Simulation summary

tetragonal AlCu (P4/mmm, tetragonal); PBE; volume 13.6 Å³ per atom [experiment: AlCu (C2/m): volume = 14.03 Å³/atom (diffraction)]
rutile VO2 (P42/mnm), (100) surface, 11.3 Å film; PBE (remark: doubtful: it includes the strain energy of another functional's geometry); surface energy 0.47 J/m²
half-Heusler CoZrSb (F-43m, cubic); PBE; highest zone-centre vibration of the computed cell 246.5 cm⁻¹
MgF2, (100) film, about 9 Å thick; PBE; electron affinity 3.14 eV
monoclinic FeMnCl4 (C2/m, monoclinic), two-dimensional structure, 2 layers; rev-vdW-DF2; work function 5.78 eV
spinel In2CdO4 (Fd-3m, cubic), neutral V_O center, 28-atom cell; PBE; mean outward shift of the defect site's first shell of neighbours -0.070 Å; largest shift of a host atom 0.326 Å
monoclinic Bi4S3Se3 (Pm, monoclinic); HSE06@PBE; calculated widest gap near the Fermi level 1.596 eV; calculated gap between filled and empty levels 1.596 eV
Pb2TeS (P4/mmm), (110) surface, 9.4 Å film; r2SCAN; ionization potential 4.32 eV
hexagonal Li3As (P6/mmm, hexagonal); PBE0; calculated widest gap near the Fermi level 2.186 eV; calculated gap between filled and empty levels 2.186 eV
orthorhombic SnIn (Cmme, orthorhombic), (010) facet, 9.3 Å film; PBE; density of states within about 0.2 eV of the Fermi level 0.504 states/eV per atom
GaAl2P3 (P3m1), neutral P-on-Ga antisite, 24-atom cell; PBEsol; net spin moment of the cell 0.095 μB; largest spin moment on one atom 0.013 μB
trigonal NiTeSe (P3m1, trigonal), Co_Ni center, 1 in 9; rev-vdW-DF2; density of states within about 0.4 eV of the Fermi level 0.496 states/eV per atom
Sn2SeTe (C2/m), (100) surface, 7.1 Å film; HSE06 (remark: doubtful: the step to a band edge, which was taken from another method's bands, may not hold here); calculated band gap 0.00 eV
chalcopyrite GaLiTe2, (110) facet, 9.1 Å film; HSEsol; calculated smallest direct gap 2.683 eV [experiment: bulk GaLiTe2 (chalcopyrite, I-42d): band gap = 2.31 eV]
WP2 (Cmc21), (010) surface, 16.8 Å film; PBE; surface energy 1.41 J/m²
orthorhombic PdPtGeSi (Pmn21, orthorhombic), (100) facet, 5.4 Å film; PBEsol; surface energy 1.51 J/m²